Computed values

Within DFT-PBEsol, Hf2Zr2N3 (I4/mmm) (remark: without LO-TO splitting) is found to have a highest zone-center phonon frequency of 570 cm⁻¹. Within GW (G0W0@PBE), YScSi2O7 (C2) is found to have a computed band gap of 7.68 eV. Within DFT-PBEsol, Mg2Ga2O5 (R3m) is found to have a mean electron effective mass of 0.26 electron masses. BaTiP2O8 (P-3m1) was studied in MACE-MPA-0 (machine-learned potential), where its lowest optical phonon at the zone centre (negative if imaginary) equals -79.11 cm⁻¹. MgCdZn2S4 (P-42m) was studied in PET-MAD-S 1.6+D3(BJ) (machine-learned potential) (remark: without LO-TO splitting), where its highest zone-center phonon frequency equals 367 cm⁻¹. ordered Hg0.5Zn0.5SnTe2 (C2/m) was studied in DFT-PBEsol (remark: without LO-TO splitting), where its highest zone-center phonon frequency equals 134 cm⁻¹. ScCo3B (Pm-3m) was studied in MACE-MPA-0 (machine-learned potential), where its bulk modulus equals 173 GPa. tetragonal KN3 (uniaxial [100] strain of -3%) was studied in PET-OMAD-S (machine-learned potential), where its volume equals 16.0 Å³ per atom. In the lab, unstrained KN3 (I4/mcm) shows a volume of 16.62 Å³/atom (diffraction).